Computed values

formula, space group, system, experiment, method, result
Nb7Ga, Im-3m, -, -, r²SCAN, magnetization M 0.00 μB/atom
Fe5B6, Cmmm, -, -, r2SCAN+rVV10, shear modulus μ 168 GPa; Young modulus 412 GPa
spinel MnFe2O4, Fd-3m, -, -, "HSE06 (on a learned potential's structures, which DFT didn't relax again where its forces were small, with any size correction from that potential's own relaxations, and in HSE06's lattice)", lowest barrier to long-range interstitial Cu migration with the HSE06 hybrid functional 0.133 eV
Ta2AlC MAX phase, P6_3/mmc, no spin, -, r²SCAN, ΔE_f -0.59 eV/atom
chalcopyrite AgGaTe2, -, -, "band gap 1.32 eV (chalcopyrite, 298 K, direct)", r2SCAN+rVV10, theoretical band gap 0.75 eV
CuHg2GaSe4, I-4, -, -, r2SCAN+rVV10, average surface energy of the equilibrium crystal shape 0.457 J m⁻²; Wulff shape flatness 1.09; particle elongation (Gibbs–Wulff construction) 1; Wulff crystal sphericity 0.92; energy of formation for a particle 5 nanometres in size -0.304 eV/atom
(001) B19 Mg0.5Cd0.5 surface, -, -, -, r²SCAN, vacuum work function 3.95 eV
Ti6C5, C2/m, V(C)[0] center, -, r²SCAN, energy to create a vacancy of the most electronegative constituent 1.88 eV; net moment change per monovacancy (ΔM_vac) 0.00 μB
(113) LaPd2Al2 surface, P4/nmm, -, -, r²SCAN, surface energy σ 1.31 J m⁻²
ordered GeTe0.25Se0.75, Pmn2_1, -, -, HSE06, theoretical band gap 0.88 eV
La2TiO5, Cmcm, -, -, r²SCAN, r2SCAN electronic dielectric constant 4.19
NdAgSn, P6_3mc, -, -, r2SCAN+rVV10, mean atomic volume 24.9 Å³ per atom
(2-1-12) SrInReO6 surface, P-31c, -, -, r²SCAN, surface energy σ 0.81 J m⁻²
TiPt2, Immm, V(Pt)[0] center, -, r2SCAN with the RPA's correction, RPA-corrected E_f(V_Pt) 2.38 eV
RuSi15B8P8, C2, -, -, HSE06, theoretical band gap 1.16 eV
AgZn2InTe4, I-42m, -, -, r²SCAN, ΔE_f -0.46 eV/atom
Zn35MnO36, P3m1, (10-10) surface, -, r²SCAN, surface energy σ 1.11 J m⁻²
Ge4Sb2Te7, R-3m, (0001) surface, -, RPBE, oxygen adsorption energy calculated with the RPBE functional 1.94 eV; E_ads of CO (RPBE) -0.01 eV; DFT-RPBE adsorption energy of atomic oxygen minus that of CO 1.95 eV
SrCu2As2, I4/mmm, -, -, r²SCAN, mean atomic volume 19.0 Å³ per atom
Li15Pb4, I-43d, -, -, r²SCAN, shear modulus μ 15 GPa; Young modulus 38 GPa
CdInPS, I212121, -, -, "the study of doping limits (r2SCAN, against HSE06's band edges)", "E_F − E_V at the p-type doping limit 0.74 eV; upper limit of the Fermi level under n-type doping, measured down from the CBM -0.496 eV"
LaHfSbO6, P312, -, -, HSE06, theoretical direct band gap 5.25 eV
cubic NiO, -, -, "NiO (R-3m): band gap 3.5 eV (4 K, optical reflectivity)", HSE06, theoretical direct band gap 5.02 eV
Cs2Te2, Pbam, -, -, r2SCAN+rVV10, magnetization M 0.00 μB/atom
(100) pyrite-type MgTe2 surface, -, -, -, r2SCAN+rVV10, semi-local DFT electron affinity (EA) 3.99 eV; semilocal IP 5.31 eV
W15Ru48Ir, Fmm2, -, -, r²SCAN, magnetization M 0.00 μB/atom
Li2AuGe, F-43m, -, -, r2SCAN+rVV10, particle elongation (Gibbs–Wulff construction) 1; Wulff shape flatness 1; surface area fraction of the dominant form on the equilibrium crystal shape 95 %; average surface energy of the equilibrium crystal shape 0.773 J m⁻²; energy of formation for a particle 5 nanometres in size -0.386 eV/atom; Wulff crystal sphericity 0.87
UV2O6, P-31m, -, -, r2SCANh, mean atomic volume 11.4 Å³ per atom
pyrochlore Ho2Ge2O7, -, -, -, r²SCAN, shear modulus μ 128 GPa; Young modulus 323 GPa
Cu2HgSnTe3Se, Cm, -, -, r²SCAN, lowest E_f (antisite pair) 0.15 eV
(112) MgPtIn surface, Pnma, -, -, r2SCAN+rVV10, vacuum work function 4.09 eV
Hf4TaN4, I4/m, (100) surface, -, PBEsol, surface energy σ 2.57 J m⁻²